Formula  Space group  System  experiment  Functional  Remark  Highest optical phonon frequency at Γ [cm^-1]
BiSbSeTe2  R3m, No. 160  -0.75% biaxial strain in the (0001) plane  -  PET-OMAD-S+D3(BJ) (machine-learned potential)  without LO-TO splitting  173
titanium tungsten platinum silicide (Ti2WPtSi4)  Pm, No. 6  -  -  PET-OMat-S (machine-learned potential)  without LO-TO splitting  413
Fe3Ga intermetallic  Fm-3m, No. 225  on the lattice of Fe3Si  -  PBEsol  without LO-TO splitting  317
ZnGeN2  P-6m2, No. 187  -  ZnGeN2 (Pna21): highest zone-centre phonon = 785.9 cm⁻¹ (single crystal, polarized micro-Raman)  LDA  without LO-TO splitting  670
Mg4SnSiO8  P3m1, No. 156  +1.5% uniaxial strain along [0001], other dimensions held  -  PBEsol  without LO-TO splitting  871
zinc telluride (ZnTe)  F-43m, No. 216  -  highest zone-centre phonon = 177 cm⁻¹ (zinc blende, single crystal, 300 K, off-resonance Raman)  PBE  without LO-TO splitting  170
ordered Ba0.5Sr0.5O  R-3m, No. 166  +0.75% shear strain between [0001] and [11-20]  -  LDA  without LO-TO splitting  414
ordered Sn0.2Si0.8C  R3m, No. 160  -  -  PET-OMAD-S (machine-learned potential)  without LO-TO splitting  900
Mg3SeTe2  P3m1, No. 156  -  -  PBE  without LO-TO splitting  292
ordered PbTe0.5S0.5  R-3m, No. 166  -  -  PBE  without LO-TO splitting  158
CoPt3AgCd3 intermetallic  P4mm, No. 99  -  -  PET-OMat-S (machine-learned potential)  without LO-TO splitting  174
L10 TiGa  P4/mmm, No. 123  +2.4% biaxial strain in the (001) plane, other dimensions held  -  PBEsol  without LO-TO splitting  253
lanthanum boride (LaB6)  Pm-3m, No. 221  -  highest zone-centre phonon = 1242 cm⁻¹ (A1g mode, Raman)  PBEsol  doubtful; without LO-TO splitting  1288
B2PN  P-4m2, No. 115  -  -  r2SCAN  without LO-TO splitting  922
GaSbCl3I3  P3, No. 143  -  -  MACE-MPA-0+D3(BJ) (machine-learned potential)  without LO-TO splitting  287
CuAu-type In0.5Ga0.5As  -  -  -  LDA  without LO-TO splitting  247